DFT results

At the r²SCAN level, CaY3Mg8 [P3m1] shows a mean atomic volume of 26 Å3/atom.

At the r2SCAN+U+rVV10 level, NdFeO3 [Pnma, orthorhombic] shows a formation enthalpy of -2.8 eV per atom. Experiment gives it a formation enthalpy of -1362 kJ/mol (298.15 K).

According to r2SCAN+rVV10, Ba2ZnGe2OS6 [P-421m] has an elastic shear modulus of 22 GPa and a tensile modulus of 57 GPa.

At the r²SCAN level, Bi2SnSe4 [R-3m, rhombohedral] shows a formation enthalpy of -0.4 eV per atom.

At the an optimally tuned hybrid (PBE-based) level, Ag2HgSI2 [Cmc21, orthorhombic] shows a tuned SR EXX fraction of 40.1 % and a spread of the WF selected for tuning of 2.84 Å².

According to r²SCAN, Ca4Nb2O9 [P21/c] has an elastic shear modulus of 71 GPa and a tensile modulus of 181 GPa.

At the r²SCAN level, Pm3Al [P63/mmc, hexagonal] (remark: 4f moments left out; the magnetic order is undecided) shows a max. atomic moment of 0.05 Bohr magnetons, a net magnetization of 0.03 T and a magnitude of the spin polarisation of the Fermi-level density of states of 7 %.

According to the study of adsorption in HSE06 (starting from r2SCAN's structures), the (10-12) face of ScHf2N3 [P-3m1, trigonal] has a hybrid-DFT (HSE06) adsorption energy for *H of -0.60 eV.

At the r²SCAN level, the (310) face of Sc4ZrN5 [I4/m, tetragonal] (remark: on (310), nearest to N and Sc) shows a dissociation barrier of adsorbed NH3 (r2SCAN) of 0.65 eV, a r2SCAN TS energy for NH3 dissociation relative to the gas-phase molecule and clean surface of -0.096 eV and an energy of dissociatively adsorbed NH3 with adjacent fragments, using the r²SCAN functional of -0.35 eV.

According to r2SCAN+rVV10, elpasolite Cs2AgSbCl6 has a formation enthalpy of -1.6 eV per atom.

According to r2SCAN+U, Li2V2Si2O9 [Pbcn, orthorhombic] (remark: the magnetic order is undecided) has a net magnetization of 0.1 μ_B/atom.

According to r²SCAN, Fe3GaSi2 [P-3m1, trigonal] has a mean atomic volume of 11 Å3/atom.

According to r2SCAN+rVV10, Sn2O(CN2) [Pccn, orthorhombic] has a calculated E_gap of 1.3 eV.

According to r2SCAN+rVV10, Na6MnTe4 [P63mc] has a net magnetization of 0.0 μ_B/atom.

According to r²SCAN, the (131) surface of PrNiSn2 [Cmcm] (no spin) has a surface energy per unit area of 0.9 J m⁻².

At the r2SCAN+rVV10 level, the (010) face of Y3Fe2Ru4 [P-1, triclinic] shows a surface energy per unit area of 2.2 J m⁻².

At the r²SCAN level, the (10-11) face of LaPt4B [P6/mmm, hexagonal] shows a surface energy per unit area of 1.5 J m⁻².

According to r2SCAN+rVV10, Ag2InTe3 [Cc, monoclinic] has a formation enthalpy of -0.2 eV per atom.

According to r²SCAN, La2NiIr2 [Cmce, orthorhombic] has an elastic shear modulus of 19 GPa and a tensile modulus of 55 GPa.

At the r2SCAN+D4 level, the (001) face of ordered GeSe0.75S0.25 [P-1, triclinic] shows an ionization potential of 5.1 eV.

According to r²SCAN, orthorhombic SrBi2Ta2O9 [Cmc21, orthorhombic] has a ρ of 8.66 g/cc, an energy relative to competing phases of -19 meV atom⁻¹ and an atomization energy per atom of 6.02 eV per atom. When SrBi2Ta2O9 (Cmc21) is measured, the density is 8.801 g/cm³ (from XRD lattice parameters).

At the r2SCAN+rVV10 level, CaPbSe2 [P4/mmm, tetragonal] shows a formation enthalpy of -1.5 eV per atom.

According to r2SCAN+rVV10, the (102) face of CuAuInAlSe4 [I-4, tetragonal] has a surface energy per unit area of 0.5 J m⁻².

At the r²SCAN level, Fe2MoAl [Fm-3m] shows a mean atomic volume of 13 Å3/atom.